Calculated properties

With GGA-PBE, we obtain for As1 Au1 Cu2 S1 Se3 [Cm, #8] (uniaxial strain ε = +1.5% along [001]) a lattice constant a of 8.101 Å, a lattice constant b of 7.962 Å, a lattice constant c of 5.657 Å, a density of 6.080 g/cm³, a mean distance to the nearest neighbour of 2.374 Å and a shortest distance from S to its first shell of neighbours of 2.277 Å.
With LDA, we obtain for InGaAl2O6 [R3] (-2.4% biaxial strain parallel to (10-10)) a volume of 9.3 Å³/atom.
Calculations on Cu1 S1 Te1 Zn1 [R3m, #160] with MACE-MPA-0 (machine-learned potential) yield a bulk modulus of 52 GPa.
Calculations on Ni$_4$Ag$_3$Sn$_{11}$ intermetallic [Amm2, #38] with GGA-PBE yield a net magnetic moment of 0.00 μB/atom.
With r²SCAN, we obtain for Fe$_2$S$_3$ (iron sulfide) [R-3c, #167] (uniaxial strain ε = -3% along [0001]) a volume of 13.6 Å³/atom.
With PBE+D3(BJ), we obtain for γ-InSe [R3m] (+1.6% uniaxial strain along [11-20]) a mean transverse strain of -0.464 %.
Calculations on BiSe$_2$ (bismuth selenide) [P6$_3$/mmc, #194] with PBE+D3(BJ) yield a volume of 26.8 Å³/atom.
With GGA-PBEsol, we obtain for face-centered cubic Pt (at 16 gigapascals) a volume of 14.3 Å³/atom. In experiments on Pt (Fm-3m) at ambient pressure, the volume is 15.08 Å³/atom (diffraction).
Calculations on KLaTi$_2$O$_6$ (potassium lanthanum titanium oxide) [P4/mmm, #123] with GGA-PBE (remark: doubtful: it includes the strain energy of another functional's geometry) yield a formation energy of -3.00 eV/atom.
Calculations on BaSnO$_3$ (barium tin oxide) [Imma, #74] (uniaxial strain ε = -0.8% along [001]) with rigid-ion Morse (force field) (remark: doubtful) yield an energy relative to the unstrained cell of 0.664 meV/atom and a uniaxial stress, positive in tension of -1.905 GPa.
With LAK, we obtain for Y$_2$AlInN$_4$ (yttrium aluminum indium nitride) [R3m, #160] (remark: doubtful: it includes the strain energy of another functional's geometry) a formation energy of -1.08 eV/atom.
With PET-OMat-S (machine-learned potential), we obtain for Na$_6$ZnSn$_2$ intermetallic [C2/m, #12] a volume of 29.0 Å³/atom. When it is measured, the volume is 28.26 Å³/atom (293 K, diffraction).
With GGA-PBEsol, we obtain for La$_3$ScC (lanthanum scandium carbide) [Pm-3m, #221] a density of states within about 0.2 eV of the Fermi level of 1.608 states/eV per atom.
Calculations on NaTiNBr [R3m] (+3% biaxial strain in the (0001) plane) with AM05 (remark: doubtful) yield a density of states within about 0.2 eV of the Fermi level of 0.380 states/eV per atom and a spin polarisation near the Fermi level of 90.37 %.
Calculations on Ta$_2$O$_5$ (tantalum oxide) [Pmmn, #59] with GGA-PBEsol yield a lattice constant a of 3.845 Å, a lattice constant b of 13.02 Å, a lattice constant c of 3.867 Å and a density of 7.584 g/cm³. Experimentally, Ta2O5 (rhombic) has a density of 8.2 g/cm³.
Calculations on HoFeGa intermetallic [Pnma, #62] with GGA-PBE yield a formation energy of -0.32 eV/atom.